1. tetragonal ordered TlBr0.5Cl0.5 (P4/mmm): PBEsol elastic stiffness coefficient c33 45.61 GPa, elastic stiffness coefficient c44 10.79 GPa, Poisson's ratio (Hill) 0.323, polycrystalline longitudinal sound velocity 2.389 km s⁻¹, polycrystalline transverse sound velocity 1.222 km s⁻¹, θ_D from elastic constants 133.6 K
2. trigonal SnMoS3Se (P3m1): rev-vdW-DF2 (remark: doubtful) N(E) within ~0.2 eV of E_F 0.200 states/eV per atom
3. monoclinic Cd2HgZnS4 (Cm): PBEsol D_calc 5.873 g/cm^3, mean nearest-neighbor separation 2.419 Å, lattice parameter a 25.76 Å, b-axis length 3.814 Å, cell parameter along the c axis 7.126 Å, β (conventional cell) 90.21 degrees
4. trigonal InAl2BSb4 (P3m1): PET-MAD-S 1.6 (machine-learned potential) atomic volume 27.9 Å³ per atom
5. tetragonal GdSeS (P4/nmm), shear strain of +3.38% between the [100] and [001] directions: PBE magnetic moment per atom 2.31 μB/atom
6. LuIn2AlO6 (R3): r2SCAN computed bandgap energy 3.11 eV
7. Zn4S3Se (P3m1): MACE-MPA-0 (machine-learned potential) atomic volume 21.1 Å³ per atom
8. L12 Fe3Pt: PBEsol magnetic moment per atom 2.05 μB/atom; vs lab value: saturation moment per atom = 2.15 μB